{"compound": "corundum-type In2O3", "space_group": "R-3c", "method": "G₀W₀@r2SCAN (with r2SCAN's spin-orbit coupling added)", "computed minimum direct band gap (G0W0+SOC) [eV]": 3.03, "computed offset of the smallest direct gap above the band gap in G0W0 with SOC [eV]": 0.04}
{"compound": "Y3CuO6", "space_group": "P-1, No. 2", "method": "r2SCAN+U+rVV10", "enthalpy of formation [eV per atom]": -3.13}
{"compound": "B7AsO12", "space_group": "P31, No. 144", "method": "r²SCAN", "enthalpy of formation [eV per atom]": -2.37}
{"compound": "SrLa2AlThN3", "space_group": "I4mm, No. 107", "method": "r²SCAN", "shear modulus μ [GPa]": 38, "Young's modulus of elasticity [GPa]": 92}
{"compound": "Ag3TaS4", "space_group": "P-43m, No. 215", "method": "r²SCAN", "bulk modulus B [GPa]": 55}
{"compound": "h-magnesium oxide", "method": "HSE06", "computed minimum direct band gap [eV]": 5.05, "experimental value": "MgO (Fm-3m): band gap = 7.77 eV (reflectance)"}
{"compound": "BiZnCl4", "space_group": "P4/nnc, No. 126", "method": "r²SCAN", "bulk modulus B [GPa]": 10}
{"compound": "iron palladium (FePd)", "space_group": "C2/m, No. 12", "method": "r²SCAN", "bulk modulus B [GPa]": 177}
{"compound": "La2BeSiO2", "space_group": "P63/mmc, No. 194", "method": "r²SCAN", "volume per atom [Å³ per atom]": 18.3}
{"compound": "nickel pyrovanadate (Ni2V2O7)", "space_group": "C2/m, No. 12", "method": "r2SCAN+rVV10", "largest atomic magnetic moment [Bohr magnetons]": 1.62, "magnetisation μ_0M [T]": 0.00, "lowest energy among non-FM spin configurations, referenced to FM [meV per magnetic atom]": -4}
{"compound": "RbLiO", "space_group": "Pnma, No. 62", "method": "HSE06", "computed band gap E_g [eV]": 3.28}
{"compound": "Li2CaZrF8", "space_group": "I-4", "method": "HSEsol", "magnetization M [μB per atom]": 0.00}